DFT results

With DFT (r2SCAN), we obtain for Bi2MgO6Sn (2-1-13) (R3, No. 146) a surface formation energy of 0.94 J/m2. With DFT (r2SCAN), we obtain for RuSn4Tl (010) (Cmcm, No. 63) (remark: on (010), C nearest to Tl, O to Sn) an adsorption energy ΔE_ads of CO2 dissociated into neighboring fragments, calculated with r2SCAN of 1.21 eV. With DFT (r2SCAN), we obtain for GdZnGaGe2 (P3m1) a heat of formation of -0.46 eV/atom. Calculations on 3R-CCl2Lu2 with r2SCAN+rVV10 yield an average volume per atom of 20.0 Å³/atom. With r2SCANh, we obtain for MgO16Se16Zn31 (C2, No. 5) a magnetization M of 0.00 μB per atom. With r2SCAN+rVV10, we obtain for BiSb3Te3 (R-3m) a modulus of elasticity in shear of 22 GPa and an elastic modulus of 54 GPa. With r2SCAN+U, we obtain for Fe3Mg4O48P16Sn (P-1, No. 2) (remark: the magnetic order is undecided) a magnetization M of 0.06 μB per atom. Calculations on BiF8KSr2 (I4/mmm, No. 139) with hybrid DFT (HSE06) yield a Heyd–Scuseria–Ernzerhof (HSE06) bulk modulus B of 65 GPa, a modulus of rigidity from HSE06 of 30 GPa and a HSE06 Young's modulus of 78 GPa. With DFT (PBEsol), we obtain for As3Sc4Te (Cmmm, No. 65) a modulus of elasticity in shear of 56 GPa and an elastic modulus of 138 GPa. Calculations on interstitial F in Ba2Nb5O9 (P4/mmm) with DFT (r2SCAN) yield a F binding energy (one added atom) of 2.06 eV, a relaxation volume of one F interstitial of 6.9 Å³ and a total magnetic moment of the cell with one extra F atom relative to the pristine cell of 0.32 μ_B. With hybrid DFT (HSE06), we obtain for Ba7CrNb4O24V4 (C2, No. 5) an average volume per atom of 13.1 Å³/atom. Calculations on the (001) surface of MoRu6Al5 (Immm) with the study of adsorption in HSE06+D4 (starting from r2SCAN's structures) yield a CO adsorption energy (HSE06+D4) of -2.48 eV. Calculations on Dy4O14SnZr3 (R-3m, No. 166) with hybrid DFT (HSE06) (remark: 4f levels left out) yield a calculated Eg^dir of 4.83 eV. With hybrid DFT (HSE06), we obtain for Bi2La2O12Ti3 (Pc, No. 7) a calculated bandgap energy of 3.74 eV. With r2SCAN+rVV10, we obtain for GeTeTh (I4/mmm, No. 139) a theoretical density of 8.84 g cm⁻³, a formation energy ΔEcp relative to the most competing phases of 9 meV per atom, a cohesive energy of 5.46 eV/atom and a total DOS at the Fermi energy of 0.20 per eV per atom. As measured, GeTeTh (tetragonal) has a density of 8.97 g/cm³ (powder, X-ray density). With DFT (r2SCAN), we obtain for Mo2TaTi2 (01-18) (R-3m, No. 166) a surface formation energy of 2.53 J/m2. With DFT (r2SCAN), we obtain for HgMg2Te3 (Cmc2_1, No. 36) a compression modulus of 38 GPa. Calculations on CdNi4O8 (0001) (R-3m, No. 166) with DFT (r2SCAN) yield a surface formation energy of 0.87 J/m2. With DFT (r2SCAN), we obtain for Cu4ThZn2 (112) (I4/mmm, No. 139) a surface formation energy of 1.50 J/m2. Calculations on Te4Ti (P4/mcc, No. 124) with r2SCAN+rVV10 yield a magnetization M of 0.00 μB per atom. With DFT (r2SCAN), we obtain for BFe6Ga2 (P4/mmm, No. 123) a calculated bandgap energy of 0.00 eV. Calculations on CuAu-ordered GaInP2 with HSEsol yield a calculated bandgap energy of 1.81 eV. In experiments on GaInP2 (alloy, F-43m), the band gap is 1.9 eV (295 K). Calculations on a single antimony impurity atom in orthorhombic Ge5Y3 with DFT (r2SCAN) yield an antimony heat of solution of 0.17 eV, a Sb solution enthalpy at saturation of 0.91 eV and a misfit volume of Sb of 9.2 Å³. Calculations on AlB2-type B2Mn with DFT (r2SCAN) yield a theoretical density of 5.38 g cm⁻³, a formation energy ΔEcp relative to the most competing phases of 3 meV per atom, a cohesive energy of 5.54 eV/atom and a total DOS at the Fermi energy of 0.08 per eV per atom. In the lab, it shows a density of 5.37 g/cm³ (X-ray density).